First-principles data

monoclinic LiTlCl4 (space group No. 12) by HSE06 hybrid DFT => theoretical direct band gap 3.30 eV
cubic Y2MnSe4 (space group No. 227) by HSE06 hybrid DFT => theoretical direct band gap 2.09 eV, theoretical SOC-corrected band gap 1.99 eV, density 4.66 g/cm3, E_hull (compound itself excluded from the hull) 9 meV atom⁻¹
zinc-blende AlP by HSE06 hybrid DFT => theoretical direct band gap 4.16 eV, density 2.34 g/cm3, E_hull (compound itself excluded from the hull) -567 meV atom⁻¹ [observed: smallest direct gap = 3.62 eV (experimental value from Madelung's handbook), density = 2.424 g/cm³]
monoclinic KHS3 (space group No. 4) by HSE06 hybrid DFT => theoretical direct band gap 2.91 eV
tetragonal Ba4P2O (space group No. 139) by HSE06 hybrid DFT => theoretical direct band gap 1.30 eV
monoclinic ScV3O9 (space group No. 15) by HSE06 hybrid DFT => theoretical direct band gap 4.15 eV
KNa2ScI6 (space group R3) by HSE06 hybrid DFT => theoretical direct band gap 3.67 eV
Rb2SiTe4 (space group P21/c) by HSEsol => theoretical direct band gap 2.38 eV, density 4.36 g/cm3, E_hull (compound itself excluded from the hull) -10 meV atom⁻¹
rhombohedral K3Au3Sb2 (space group No. 166) by HSE06 hybrid DFT => theoretical direct band gap 1.42 eV
rhombohedral NaBO2 (space group No. 167) by HSE06 hybrid DFT => theoretical direct band gap 6.07 eV
Sr3(SeO3)2Cl2 (space group C2) by HSE06 hybrid DFT => theoretical direct band gap 5.69 eV
orthorhombic CaNb2O6 (space group No. 60) by HSE06 hybrid DFT => theoretical direct band gap 5.54 eV, density 4.71 g/cm3, E_hull (compound itself excluded from the hull) -34 meV atom⁻¹ [observed: density = 4.76 g/cm³ (from XRD lattice parameters)]
Cd2MnTe3 (space group I-4m2) by HSE06 hybrid DFT => theoretical direct band gap 2.09 eV, theoretical SOC-corrected band gap 1.88 eV
cubic Gd3ScO6 (space group No. 206) by HSE06 hybrid DFT => theoretical direct band gap 4.92 eV, theoretical SOC-corrected band gap 4.87 eV
cubic Cs2SiCl6 (space group No. 225) by HSE06 hybrid DFT => theoretical direct band gap 4.61 eV
NaCl (space group P63/mmc) by HSE06 hybrid DFT => theoretical direct band gap 6.13 eV [observed: NaCl (Fm-3m): band gap = 8.6 eV (298 K)]
orthorhombic NaAl(CO3)(OH)2 (space group No. 74) by HSE06 hybrid DFT => theoretical direct band gap 7.26 eV
hexagonal Y(OH)3 (space group P63/m) by HSE06 hybrid DFT => theoretical direct band gap 5.58 eV
orthorhombic Rb2CuTaSe4 (space group No. 70) by HSE06 hybrid DFT => theoretical direct band gap 3.07 eV
hexagonal Li2O2 by HSE06 hybrid DFT => theoretical direct band gap 4.45 eV [observed: optical gap = 3.0 eV (powder, 295 K, UV/Vis diffuse reflectance)]
alpha-PbO2-type ZnF2 by HSE06 hybrid DFT => theoretical direct band gap 6.28 eV [observed: ZnF2 (P42/mnm): band gap = 7.0 eV]
MgB2O4 (space group Pbcn) by HSE06 hybrid DFT => theoretical direct band gap 7.38 eV
rhombohedral PbTi(BO3)2 (space group No. 148) by HSE06 hybrid DFT => theoretical direct band gap 4.02 eV
monoclinic BaMgFe4O7 (space group No. 9) by HSE06 hybrid DFT => theoretical direct band gap 2.20 eV, density 4.98 g/cm3, E_hull (compound itself excluded from the hull) 50 meV atom⁻¹